| Crystal | Space group | Case | Theory | Remark | Result | experimental value |
|---|---|---|---|---|---|---|
| Co2Cu2Ni | R-3m | (10-11)-oriented surface, 4.3 Å thick film | r2SCAN | - | average nearest-neighbor distance ⟨dNN⟩ 2.399 Å; distance between the top and bottom atomic planes of the slab 3.353 Å; shortest interatomic distance 2.365 Å | - |
| AcLa | P4/mmm | - | r2SCAN | doubtful: the cell and its end members may not have kept one structure | mixing energy relative to Ac and La in the Fm-3m structure 7.036 meV per atom | - |
| Bi2O2Se | C2/c | - | r2SCAN | - | ΔHf -0.94 eV/atom | Bi2O2Se (I4/mmm): formation enthalpy -438 kJ/mol (give or take 0.035, at 298 K, from decomposition pressures) |
| Si3Y5 | P63/mcm | La replacing Y (8-fold site), 1 in every 20 substituted | PBEsol | - | ΔE_sub 0.58 eV | - |
| F6InPt | P-1 | neutral vacant Pt site, 32-atom host supercell | r2SCAN | - | D(E) averaged from about 0.4 eV below to about 0.4 eV above EF 0.000 states/eV per atom | - |
| NbS2 | P-6m2 | freestanding sheet, N = 3 layers | rVV10 | - | D(E) averaged from about 0.2 eV below to about 0.2 eV above EF 0.955 states/eV per atom | - |
| La2Sn2O7 | Fd-3m | Fe substituting for Sn, 1 in 8 | GW (G₀W₀@r2SCAN) | - | calculated widest band gap in the vicinity of the Fermi level 1.997 eV; calculated ε(lowest unoccupied) − ε(highest occupied) 1.997 eV | undoped La2Sn2O7 (pyrochlore, Fd-3m): band gap 4.5 eV |
| AuCu2Sn3 | P63/mmc | - | PBEsol | - | D(E) averaged from about 0.4 eV below to about 0.4 eV above EF 0.322 states/eV per atom | - |